Computed values

Crystal	Symmetry	System	Method	Remark	Result	expt.
Cs₂PbClI₂Br₃	Fmm2, #42	-	DFT-r2SCAN	-	density 4.602 g/cm³; mean distance to the nearest neighbour 3.019 Å; lattice constant a 10.81 Å; lattice constant b 11.60 Å; lattice constant c 11.53 Å; mean distance from Br to its nearest neighbour 2.756 Å	-
Ba₃SrTa₂O₉	P-3m1, #164	-	DFT-HSE06	-	computed smallest direct gap 5.125 eV	-
YScB₄	P6/mmm, #191	-	DFT-r2SCAN	-	resistivity from phonons at 300 K (in the basal plane) 11.53 μΩ cm; resistivity from phonons at 300 K (along c) 12.72 μΩ cm; electron-phonon coupling constant λ 0.365; electrons' mean free path at 300 K 10.95 nm	-
Ba₂SnPbO₆	C2/m, #12	-	GW (G0W0@r2SCAN)	-	computed band gap 1.32 eV	-
Sr₂Ni₂OSe₂F₂	I4/mmm, #139	at 12 GPa	DFT-r2SCAN	-	volume 14.1 Å³ per atom	-
gamma-magnesium orthogermanate	-	+2% biaxial strain in the (001) plane, other dimensions held	DFT-r2SCAN	-	energy relative to the unstrained cell 9.789 meV/atom; mean in-plane stress, positive in tension 7.461 GPa	-
VCoGe	P6₃/mmc, #194	-2.4% biaxial strain in the (0001) plane, other dimensions held	PET-OMAD-S (machine-learned potential)	without LO-TO splitting	highest zone-center phonon frequency 340 cm⁻¹	-
Pb₂AlNbO₆	I4/m, #87	-	SevenNet-l3i5 (machine-learned potential)	-	shear modulus (Hill average) 78.25 GPa; Young's modulus (Hill average) 203.4 GPa; Poisson's ratio (Hill average) 0.299; longitudinal speed of sound in a polycrystal 5.718 km/s; transverse speed of sound in a polycrystal 3.059 km/s; elastic Debye temperature 438.1 K	-
palladium(II) sulfide (PdS)	P4₂/mmc, #131	-	TM	-	volume 18.5 Å³ per atom	PdS (P42/m): volume 17.08 Å³/atom (diffraction)
Ti₃C₂V	P6₃/mmc, #194	-	DFT-PBEsol	without LO-TO splitting	highest zone-center phonon frequency 677 cm⁻¹	-
In2O3	P63/mmc	-	DD-PBE0	-	computed band gap 2.67 eV	In2O3 (bixbyite, Ia-3): band gap 2.9 eV (direct)
bcc tantalum metal	-	+1% uniaxial strain along [001]	AM05	-	computed band gap 0.00 eV	unstrained Ta (Im-3m): band gap 0 eV (a metal, no gap)
Nb₂S	P4/nmm, #129	+3% uniaxial strain along [110], other dimensions held	r2SCAN+rVV10	-	density of states within about 0.2 eV of the Fermi level 0.621 states/eV per atom; energy relative to the unstrained cell 13.95 meV/atom; uniaxial stress, positive in tension 8.421 GPa	-
CaAl2TiO6	R3	-	DFT-HSE06	-	computed band gap 4.96 eV	-
MgLaNi₂Bi₂	P-3m1, #164	-	DFT-PBEsol	-	volume 21.0 Å³ per atom	-
indium(III) phosphate (InPO₄)	C222₁, #20	-	DFT-PBEsol	-	formation energy -2.02 eV per atom	-
SnPbW2S8	P1	-	vdW-DF-C09	-	formation energy -0.53 eV per atom	-
In₂GaAsP₂	I-4m2, #119	-	DFT (LDA)	-	computed band gap 0.33 eV	-
Ca₂NI	P6₃/mmc, #194	+3% biaxial strain in the (10-10) plane	DFT-PBEsol	-	static dielectric constant 16.8	-
Sr2PdPtPb6	Amm2	on the lattice of Sr2PdPtSn6	DFT-PBEsol	-	density of states within about 0.2 eV of the Fermi level 0.348 states/eV per atom	-
BVO₄	I4₁/amd, #141	-	DFT (LDA)	-	mean electron effective mass 3.43 electron masses	-
Ba₂AgCu	R3m, #160	-	DFT (LDA)	-	elastic constant C44 0.25 GPa	-
Sc6IrRuPt4	C2/m	-	DFT-PBEsol	-	highest zone-centre vibration of the computed cell 301.8 cm⁻¹	-
KNa₂Au₃BiSb	R3m, #160	-	SOGGA	-	shear modulus (Hill average) 16.89 GPa; Young's modulus (Hill average) 42.91 GPa; elastic constant C11 56.62 GPa; elastic constant C12 27.67 GPa; elastic constant C13 18.01 GPa; elastic constant C33 44.60 GPa	-
ScAl₂N₃	I-4m2, #119	at 5 GPa	DD-r2SCANH	-	computed smallest direct gap 4.170 eV	-
CSi₃	C2/m, #12	-	PET-OMat-S (machine-learned potential)	without LO-TO splitting	highest zone-center phonon frequency 786 cm⁻¹	-
Fr2TlGaCl6	Fm-3m	-	DFT-PBEsol	-	static dielectric constant 13.4	-
YNi₃Cu₂	P6/mmm, #191	+0.75% biaxial strain in the (0001) plane	DFT-r2SCAN	-	lowest optical phonon at the zone centre (negative if imaginary) 63.28 cm⁻¹	-
W₄S₃Se₅	P3m1, #156	-	rev-vdW-DF2	-	volume 19.5 Å³ per atom	-
LaCu₂BiO₂Se₂	P4mm, #99	-	DFT-PBEsol	without LO-TO splitting	highest zone-center phonon frequency 422 cm⁻¹	-
β-platinum(IV) oxide	-	-4.5% uniaxial strain along [001], other dimensions held	DFT-HSE06	-	lowest optical phonon at the zone centre (negative if imaginary) 192.1 cm⁻¹	-
KLa₂FeO₆	R-3, #148	-	r2SCANh	-	net magnetic moment 0.30 μB per atom	-